Q: What does r2SCAN+D3(BJ) give for niobium diselenide in P63/mmc?
A: The formation energy per atom is -0.97 eV/atom.

Task: estimate the PET-OMat-S (machine-learned potential) result for Nb6MoZn in I4/mmm.
Answer: formation energy per atom 0.03 eV/atom

Task: estimate the HSE12s result for Sn3CGe2 in I-4m2.
Answer: elastic constant C33 119.4 GPa, elastic constant C44 54.85 GPa, isotropic Poisson ratio (VRH) 0.248, calculated Vickers hardness (empirical relation) 6.735 GPa, longitudinal sound velocity vl (polycrystalline) 4.724 km s⁻¹ and polycrystalline transverse sound velocity 2.733 km s⁻¹

Q: What does r2SCAN give for RbPN2 in Fd-3m?
A: The softest optical mode frequency at q = 0 (negative if unstable) is -56.12 cm⁻¹.

Task: estimate the r2SCAN+rVV10 result for WV3S6Te2 in P3m1.
Answer: formation energy per atom -0.84 eV/atom

Task: estimate the HSE06 result for Sr2SiF8 in C2/m (+2% [001] uniaxial strain).
Answer: computed Eg 8.83 eV

Q: What does PET-OMat-S (machine-learned potential) give for Zr2PtNiGe2 in P-4m2?
A: The elastic constant C44 is 76.17 GPa, the isotropic Poisson ratio (VRH) is 0.288, the longitudinal sound velocity vl (polycrystalline) is 5.158 km s⁻¹, the polycrystalline transverse sound velocity is 2.815 km s⁻¹ and the Debye temperature (elastic) is 353.6 K.

Q: What does PBEsol+DMFT give for LaCoP in I41md (+1.6% biaxial strain in (001), no Poisson relaxation)?
A: The computed Eg is 0.00 eV.

Q: What does LDA give for Cs2TaF4 in Fmmm?
A: The formation energy per atom is -2.52 eV/atom.

Q: What does HSE12s give for Au3SnBi2 in I4/mmm?
A: The volume is 24.8 Å³/atom.

Q: What does PET-OMat-S (machine-learned potential) give for TaNbMn in Imma?
A: The softest optical mode frequency at q = 0 (negative if unstable) is 82.85 cm⁻¹.

Q: What does LDA give for Hg3STeSe in Cc?
A: The formation energy per atom is -0.20 eV/atom.

Task: estimate the r2SCAN result for NbAuAl2 in P4/mmm (-2% biaxial strain parallel to (100)) (remark: without LO-TO splitting).
Answer: highest Γ-point phonon frequency 353 cm⁻¹

Task: estimate the HSE12s result for SrPdAs in P63/mmc.
Answer: D(E) averaged from about 0.2 eV below to about 0.2 eV above EF 0.424 states/eV per atom

Task: estimate the LDA result for Hf3C2 in P-3m1.
Answer: volume 14.2 Å³/atom

Q: What does PBEsol give for ScCdSn in Cmcm?
A: The volume is 21.7 Å³/atom.

Task: estimate the LDA result for GaAlSb2 in R3m.
Answer: volume 28.4 Å³/atom

Task: estimate the HSE06+D3 result for AgBS2 in C2/c (-2% biaxial strain parallel to (001)).
Answer: computed Eg 2.66 eV

Q: What does PET-OMAD-S (machine-learned potential) give for B3N2As in I-4m2 (-2.4% [001] uniaxial strain)?
A: The E(ε) − E(0) is 6.342 meV per atom and the uniaxial normal stress (compression negative) is -9.714 GPa.

Task: estimate the vdW-DF3-opt1 result for copper zinc tin sulfide in I-4 (+3.6% biaxial strain in (001), no Poisson relaxation).
Answer: computed Eg 0.00 eV

Task: estimate the M06-SX result for ilmenite LN (+2% biaxial strain in (11-20), no Poisson relaxation).
Answer: computed lowest direct band-gap energy E_dir 6.196 eV
Measurements on unstrained LiNbO3 (R3c) find a smallest direct gap of 4.3 eV (single crystal, 298 K, direct transition).

Q: What does r2SCAN give for Mg2Pt in I4/mcm?
A: The formation energy per atom is -0.74 eV/atom.
When it is measured, the formation enthalpy is -196 kJ/mol (at 298 K, by solution calorimetry).

Q: What does GFN1-xTB (tight binding) give for Al4P3As in Amm2?
A: The B0 is 70 GPa.

Q: What does optB88-vdW give for GaPSe4 in P-42c?
A: The computed lowest direct band-gap energy E_dir is 1.371 eV.

Task: estimate the PBEsol result for CuSbS in Pmn21 (remark: without LO-TO splitting).
Answer: highest Γ-point phonon frequency 302 cm⁻¹

Task: estimate the r2SCAN result for YCd2PO6 in R-3 (remark: without LO-TO splitting).
Answer: highest Γ-point phonon frequency 802 cm⁻¹

Task: estimate the HSE06 result for Hf3Pt2SSe9 in P3m1 (+1% uniaxial strain along [1-100]).
Answer: computed lowest direct band-gap energy E_dir 1.605 eV

Task: estimate the PBEsol result for Pt2CuGa in P4/mmm (on the lattice of Pt2CuAl).
Answer: D(E) averaged from about 0.2 eV below to about 0.2 eV above EF 0.191 states/eV per atom, average Fermi velocity 5.832 10⁵ m/s, direction-averaged Drude plasma frequency 4.026 eV, unscreened plasma energy in the basal plane 3.616 eV, Drude plasma energy ħω_p along the c axis 4.740 eV and ρ0λ averaged over transport directions 21.25 10⁻¹⁶ Ω m²

Task: estimate the PBEsol+D3 result for BiPS2I2 in Pm.
Answer: directional harmonic mean hole mass ⟨1/mh*⟩⁻¹ 0.727 m_e

Task: estimate the PET-OMAD-S (machine-learned potential) result for Cu3Sn in P63/mmc (+2% biaxial strain parallel to (0001)).
Answer: volume 14.1 Å³/atom
In the lab, unstrained Cu3Sn (Cmcm) shows a volume of 14.27 Å³/atom (293 K, diffraction).

Task: estimate the HSE06+BSE result for hexagonal lanthanum(III) oxide in P-3m1 (remark: doubtful).
Answer: lowest direct exciton binding energy 0.493 eV and refractive index at 589 nm including excitonic effects 2.202
When it is measured, the refractive index is 1.89 (at 2000 nm).

Task: estimate the r2SCAN+SOC result for Ca2Rh2Hg in Immm.
Answer: volume 21.4 Å³/atom